Computed values

formula & space group & experiment & method & bulk modulus [GPa] \\
\hline
hexagonal CoPd$_{7}$Si$_{4}$ & P$\bar{6}$2m & - & DFT (r2SCAN) & 182 \\
La4MgMo2O12 & P-1 & - & r2SCAN+U & 107 \\
cubic Cs$_{4}$SiTe$_{4}$ & P$\bar{4}$3m & - & r2SCAN+rVV10 & 13 \\
body-centered cubic Nb & - & bulk modulus = 174.9 GPa (polycrystal, ultrasonic interferometry) & DFT (r2SCAN) & 176 \\
tetragonal Ag$_{2}$MgGeTe$_{4}$ & I$\bar{4}$2m & - & r2SCAN+rVV10 & 45 \\
YCo2Cu & R-3m & - & DFT-PBEsol & 137 \\
Ag2CuVTe4 & P-42m & - & r2SCAN+rVV10 & 26 \\
orthorhombic Cr$_{2}$MoO$_{6}$ & Pbcn & - & r2SCAN+U & 184 \\
B2S2O9 & C2 & - & r2SCAN+rVV10 & 42 \\
Ba2Mn2ZnAs2Te2 & P-4m2 & - & r2SCAN+rVV10 & 48 \\
ScTi3Co3Pd9 & R-3m & - & DFT (r2SCAN) & 180 \\
tetragonal FePd$_{2}$Be$_{3}$ & P4/mmm & - & DFT (LDA) & 212 \\